Calculated properties

Within PBE+D3(BJ), a sheet of HfZr2Se6 (R-3) (4 layers) is found to have a theoretical band gap of 0.2 eV.
The (110) surface of zinc-blende CdTe (F-43m) (11.7 Å film) was studied in revPBE+D3(BJ), where its theoretical band gap equals 1.3 eV. When bulk CdTe (zinc blende, F-43m) is measured, the band gap is 1.5 eV.
A (11-20) film of Al2CTe (about 7 Å thick (on the ordered crystal's own axes), with Se for the outermost Te) was studied in DFT-HSE06, where its theoretical band gap equals 1.7 eV.
The (0001) facet of alpha-Ga2O3 (4.5 Å thick film) was studied in r2SCAN+D3(BJ), where its theoretical band gap equals 2.9 eV. As measured, bulk Ga2O3 (α, corundum, R-3c) has a band gap of 5.1 eV.
Within DFT-PBE, monoclinic Hf3N4Ti (Cm) is found to have a theoretical band gap of 0.0 eV.
cubic Ge5Si3 (P-43m) was studied in AM05, where its theoretical band gap equals 0.3 eV.
The (111) facet of vacancy-ordered double perovskite Cl6Cs2Sn (6.0 Å thick film) was studied in HSE06@PBE, where its theoretical band gap equals 4.4 eV. Experimentally, bulk Cl6Cs2Sn (vacancy-ordered double perovskite, Fm-3m) has a band gap of 3.9 eV.
Within WC, the (100) surface of AgIn (C2/m) (14.3 Å film) is found to have a theoretical band gap of 0.0 eV.
R-Nb2O5 was studied in DFT-PBEsol, where its theoretical band gap equals 2.3 eV. As measured, Nb2O5 (phase not stated) has a band gap of 3.48 eV.
The (100) facet of tetragonal Ga2Ta3 (P4/mbm) (13.7 Å thick film) was studied in RPBE, where its theoretical band gap equals 0.0 eV.
The (110) facet of tetragonal BiO4Ta (I4_1/amd) (8.0 Å thick film) was studied in revPBE, where its theoretical band gap equals 3.0 eV. In experiments on bulk BiO4Ta (phase not stated), the band gap is 2.7 eV.
Within DFT-HSE06, cubic Cl4Cs3K (Pm-3m) is found to have a theoretical band gap of 5.9 eV.
The (11-20) facet of rhombohedral Hg3Se2Te3Zn2 (R3m) (4.5 Å thick film) was studied in DFT-PBE, where its theoretical band gap equals 1.5 eV.
trigonal Al2AsGa2Sb3 (P3m1) was studied in DFT-PBEsol (remark: doubtful: the gap is so narrow that the bands may be crossed or inverted), where its theoretical band gap equals 0.1 eV.
Within DFT-r2SCAN, the (110) facet of tetragonal CaClPSr (P4/mmm) (15.2 Å thick film) is found to have a theoretical band gap of 0.9 eV.
A two-dimensional (2D) nanosheet of monoclinic AsP (C2) (1L) was studied in PBE+D3(BJ), where its theoretical band gap equals 0.6 eV. In experiments on bulk P0.5As0.5 (alloy, Cmce), the band gap is 0.26 eV (absorption edge from polarised infrared reflection).